r2SCAN meta-GGA predicts that half-Heusler HfRhSb [F-43m] has a second-order elastic constant C11 of 241 GPa, a second-order elastic constant C12 of 112 GPa and a second-order elastic constant C44 of 75.3 GPa. r2SCAN meta-GGA predicts that Ba4 O12 Ti3 Zr1 [I4mm, #107] has an average QTAIM atomic volume of Ba of 20.9 Å^3, an average QTAIM atomic volume of Zr of 9.8 Å^3, an average QTAIM atomic volume of Ti of 7.1 Å^3 and an average QTAIM atomic volume of O of 12.7 Å^3. r²SCAN + SOC gives Se6 Ti3 V1 [R-3, #148] a magneto-crystalline anisotropy energy density K_MCA of -0.15 MJ/m³, a magnetocrystalline anisotropy energy of -0.20 meV per magnetic atom and a total spin magnetisation (μ₀M_spin) of 0.06 T. r2SCAN meta-GGA predicts that Ca1 Hf1 O8 P2 [C2/m, #12] has an electron DOS mass m_de of 1.5 m₀, an electron effective density of states (Nc) at 300 K of 4.8e+19 cm⁻³, an energy difference between the first and second conduction bands of 0.61 eV, a hole effective mass of 4.5 m₀, a density-of-states mass m_d* for holes of 11 m₀ and a N_v at 300 K of 9.2e+20 cm⁻³. r2SCAN meta-GGA gives ordered Zr₀.₂₅Ti₀.₇₅As [P3m1, #156] a L* (CIELAB colour) of 73, a CIELAB a* of 2, a b* value of 3 and a CIE 1976 a,b chroma of 4. r2SCAN meta-GGA predicts that Ag1 Au1 Ga4 [P4/mmm, #123] has a plasma energy of 7.66 eV, an rms electron group velocity at E_F of 11.9 ×10⁵ m/s, a ρλ of 10.3 ×10⁻¹⁶ Ω m², a minimum unscreened plasma frequency of 7.42 eV, a plasma frequency along the direction where it is highest of 7.78 eV and a resistivity–mean free path product along the best axis of 9.90 ×10⁻¹⁶ Ω m². r2SCAN meta-GGA predicts that Cr3 Ge1 W2 [R-3m, #166] has an electronic DOS at the Fermi energy of 0.79 per eV per atom. r2SCAN meta-GGA gives Be4 H12 Pu1 [Im-3, #204] an energy separation to the next valence band of the same spin of 0.00 eV. r²SCAN+rVV10 predicts that Br2 Fr1 Tl1 [R-3m, #166] has an abs(C_Q) for Br of 3.14 MHz and a highest zero-field quadrupole resonance frequency of the Br nuclei of 1.57 MHz. r²SCAN+rVV10 gives Os-189 Mossbauer data on Br3 La6 Os2 Pt1 [C2/m, #12] an isomer shift δ at the Os site referred to the iridium-189 source of -3.26 mm/s. r2SCAN meta-GGA gives BaAg2GaS4 [I222] a Ga 4p PDOS per atom integrated over occupied states of 1.7, a S 3p PDOS per atom integrated over occupied states of 4.9 and a centre of gravity of the occupied S 3p states with respect to the Fermi energy of -2.50 eV. r²SCAN+U gives O2 V1 [P-1, #2] an average volume per atom of 11.8 Å³/atom. Measurements on O2 V1 (P21/c) find a volume of 9.84 Å³/atom (diffraction). r²SCAN+rVV10 gives Sr6Se5S [C2/m] a second-order elastic constant C11 of 87.7 GPa, a second-order elastic constant C12 of 23.8 GPa, a second-order elastic constant C13 of 32.1 GPa, a second-order elastic constant C22 of 87.7 GPa, a second-order elastic constant C23 of 32.1 GPa and a second-order elastic constant C33 of 79.3 GPa. r2SCAN meta-GGA predicts that Ge1 Lu1 Ti1 [P4/nmm, #129] has a rigidity modulus of 64.0 GPa, a Young's modulus E of 158 GPa, a transverse contraction ratio of 0.24, a ρ_calc of 8.22 g cm⁻³, a bulk modulus B of 99.5 GPa and an A_U of 0.72. r2SCAN meta-GGA gives Hf6TiSb2 [P-62m] a λ_dip (reflectance) of 690 nm and a dip reflectivity R_dip of 53 %. r2SCAN meta-GGA predicts that Y3GaN2 [P63/mmc] has a real part of the dielectric function at 633 nm of -3.0 and an absorptive part ε_2 of the complex permittivity for 633 nm light of 10. r2SCAN meta-GGA predicts that Ag2 Ca8 Rh1 [C2/m, #12] has a second-order elastic constant C44 of 14.2 GPa, a second-order elastic constant C55 of 10.6 GPa, a second-order elastic constant C66 of 16.6 GPa, a second-order elastic constant C15 of 2.7 GPa, a second-order elastic constant C25 of -0.2 GPa and a second-order elastic constant C35 of 1.5 GPa. r2SCAN meta-GGA gives Ag1 Ca2 Pd3 [P6₃/mmc, #194] a ħω_p (intraband, unscreened) of 3.57 eV, a lowest plasmon energy of 8.59 eV, a −Re(ε)/Im(ε) at a wavelength of 633 nm of 0.13, a solar absorptance α_s (opaque) of 42 %, a T_vis of a 10 nm film of 29 % and a spectral width of the indefinite-permittivity range of 0.00 eV. r²SCAN+U gives Co1 F8 Li1 Na4 [Cmmm, #65] a formation energy of -2.77 eV per atom. r2SCAN meta-GGA gives Co5GaS8 [F-43m] a band-gap shift per unit pressure of -15.3 meV/GPa, a calculated volumetric deformation potential of the energy gap of 1.77 eV, a calculated hydrostatic deformation potential of the lowest direct gap (dE/d ln V) of 0.79 eV, a d ln M/d ln V of 0.99 and a bulk modulus B of 116 GPa. r2SCAN meta-GGA gives Cu3 S4 Ti1 [P-43m, #215] a net magnetization of 0.059 T and a spin polarization of the density of states at the Fermi level of -45 %. r2SCAN meta-GGA predicts that F7 H1 K2 Ti1 [P2₁/m, #11] has a mean Bader charge on potassium atoms of 0.92 e, a mean Bader charge on titanium atoms of 2.54 e, a mean Bader charge on hydrogen atoms of 0.75 e and a mean Bader charge on fluorine atoms of -0.73 e. r²SCAN+rVV10 gives Sb1 Se3 Si2 Y6 [C2/m, #12] an interband part of Im ε(ω) at a photon energy of 0.5 eV of 0.68, an interband part of Im ε(ω) at a photon energy of 0.75 eV of 1.0, an interband part of Im ε(ω) at a photon energy of 1 eV of 4.1, an interband part of Im ε(ω) at a photon energy of 1.25 eV of 8.5, an interband part of Im ε(ω) at a photon energy of 1.5 eV of 11 and an interband part of Im ε(ω) at a photon energy of 2 eV of 9.6. r2SCAN meta-GGA predicts that α-Zr₂O(PO₄)₂ [C2/m, #12] has a second-order elastic constant C46 of 1.5 GPa. r2SCAN meta-GGA predicts that Pt9 W1 Zn2 [P4/mmm, #123] has an average QTAIM atomic volume of W of 12.3 Å^3, an average QTAIM atomic volume of Pt of 16.3 Å^3 and an average QTAIM atomic volume of Zn of 10.0 Å^3. r²SCAN + SOC predicts that CaBi2O4 [C2/m] has a VB spin splitting of 0.00 meV, a k-linear spin-splitting coefficient of the valence band of 0.00 eV Å, a conduction-band spin splitting Δ_c of 0.00 meV and a SOC-induced spin-splitting parameter α (conduction band) of 0.00 eV Å. r2SCAN meta-GGA predicts that Ba6 N6 O1 Ru2 [R-3, #148] has a second-order elastic constant C15 of -0.5 GPa. r2SCAN meta-GGA gives Cu2 Na2 S4 Th1 [C2/m, #12] an electric field gradient V_zz at Na of 0.71 ×10²¹ V/m², a (V_xx − V_yy)/V_zz at the Na site of 0.11, an abs(C_Q) for Na of 1.79 MHz, a highest zero-field quadrupole resonance frequency of the Na nuclei of 0.896 MHz, an electric field gradient V_zz at Cu of 1.21 ×10²¹ V/m² and a (V_xx − V_yy)/V_zz at the Cu site of 0.32. r²SCAN+rVV10 gives La6 S3 Sb1 Se2 [C2/m, #12] a L* (CIELAB colour) of 51, a CIELAB a* of -2, a b* value of -9 and a CIE 1976 a,b chroma of 9. r2SCAN meta-GGA gives Mg1 O4 Rh1 Zn1 [Imma, #74] an average rhodium spin moment with its induced spin polarisation included of 0.94 Bohr magnetons. r2SCAN meta-GGA predicts that C1 La6 Mg23 [Fm-3m, #225] has an interband part of Im ε(ω) at a photon energy of 0.5 eV of 82, an interband part of Im ε(ω) at a photon energy of 0.75 eV of 83, an interband part of Im ε(ω) at a photon energy of 1 eV of 56, an interband part of Im ε(ω) at a photon energy of 1.25 eV of 44, an interband part of Im ε(ω) at a photon energy of 1.5 eV of 34 and an interband part of Im ε(ω) at a photon energy of 2 eV of 18. r2SCAN meta-GGA predicts that Al4 Au1 Ni1 Pd2 [R-3m, #166] has a Ni 3d partial density of states at the Fermi level per eV per Ni atom of 0.40, a Pd 4d partial density of states at the Fermi level per eV per Pd atom of 0.16, an Au 5d partial density of states at the Fermi level per eV per Au atom of 0.065 and an Al 3p partial density of states at the Fermi level per eV per Al atom of 0.24.